## orthorhombic CsPbI2Br in No. 62, structure relaxed with r2SCAN+rVV10
CAM-B3LYP results
calculated electronic band gap: 4.74 eV

## covellite CuS in P63/mmc
r²SCAN+rVV10 results
cell parameter a: 3.756 Å
lattice parameter c: 16.255 Å
experiment: a = 3.792, c = 16.34 Å (covellite)

## tetragonal gold(I) iodide in No. 138
HSE06 results
cell parameter a: 4.968 Å
lattice parameter c: 13.512 Å
experiment: a = 4.35 Å (AuI type, tetragonal)

## dolomite calcium magnesium carbonate in No. 148
optB86b-vdW results
V/N: 10.7 Å³ per atom
experiment: volume = 10.67 Å³/atom (diffraction)

## chalcopyrite cadmium germanium phosphide in No. 122, geometry optimized with r2SCAN
HSE06 results
remark: on the structure from r²SCAN
electronic part of the relative permittivity (εel): 9.86
experiment: electronic permittivity = 9.85 (chalcopyrite)

## eskolaite (chromia)
HSE06+D3 results
static dielectric constant κ: 10.0
experiment: static permittivity = 11.9

## TiOCl in Pmmn
B3LYP results
remark: it relaxed far from the starting structure
cell parameter a: 3.460 Å
b: 3.787 Å
lattice parameter c: 12.095 Å
experiment: a = 3.365 Å (short in-plane axis, on the paper's own axes)

## scheelite-type SrMoO4 in I41/a
PBE results
static dielectric constant κ: 10.3
experiment: static permittivity = 9.49 (ceramic, microwave frequency)

## gillespite I (BaFeSi4O10)
vdW-DF-cx results
remark: in its own antiferromagnetic order
net magnetization: 0.00 Bohr magnetons per atom

## cubic ScNi in No. 221
r²SCAN0 results
cell parameter a: 3.138 Å
experiment: a = 3.171 Å (CsCl type)

## perovskite calcium stannate
r²SCANh results
calculated electronic band gap: 4.18 eV
experiment: optical gap = 4.44 eV (at an unstated temperature)

## D022 VAl3 in I4/mmm
BEEF-vdW results
E_form: -0.30 eV per atom
experiment: formation enthalpy = -111 kJ/mol (at 298 K, by calorimetry)